Computed values

[vdW-DF-cx] VFe4Pd (F-43m, #216) (remark: doubtful): density of states within about 0.2 eV of the Fermi level = 1.042 states/eV per atom, spin polarisation near the Fermi level = -16.08 %, largest spin moment on one atom = 2.026 μB
[LDA] YSc2S3 (P-3m1, #164): formation energy = -2.18 eV per atom
[r2SCAN] LaY2TiO (P4/mmm): resistivity times mean free path, ρλ (along c) = 11.99 10⁻¹⁶ Ω m²
[Stillinger-Weber (force field)] Cd5Hg2S6Se (Imm2, #44), -1% [100] uniaxial strain (remark: without LO-TO splitting): highest zone-center phonon = 381 cm⁻¹
[LDA] ordered Hf0.75Zr0.25S1.25Te0.75 (P3m1, #156): density of states within about 0.4 eV of the Fermi level = 0.283 states/eV per atom
[LDA] CdSiF6 (Fm-3m, #225): volume = 14.4 Å³ per atom
[HSE06] Ti4C2AsSe (P-6m2, #187): computed band gap = 0.00 eV
[HSE06] VCr2 (I4/mmm, #139) (remark: without LO-TO splitting): highest zone-center phonon = 400 cm⁻¹
[r2SCAN] TeO2 (C2) (remark: doubtful: it relaxed to a cell whose proportions differ from the given one's by over 8%): volume = 15.9 Å³ per atom; vs observed: TeO2 (P41212): volume 14.66 Å³/atom (diffraction)
[r²SCAN+D3(BJ)] AlCl3 (R-3, #148), 6 GPa: volume = 18.8 Å³ per atom; vs observed: AlCl3 (C2/m) at ambient pressure: volume 22.09 Å³/atom (diffraction)
[PBEsol] ordered TiPtNiIn0.5Al0.5 (P-4m2, #115), +1% [001] uniaxial strain: computed band gap = 0.00 eV
[LDA] NiPt (P4/mmm, #123), at the lattice parameters of RuPt: lowest optical phonon at the zone centre (negative if imaginary) = 130.1 cm⁻¹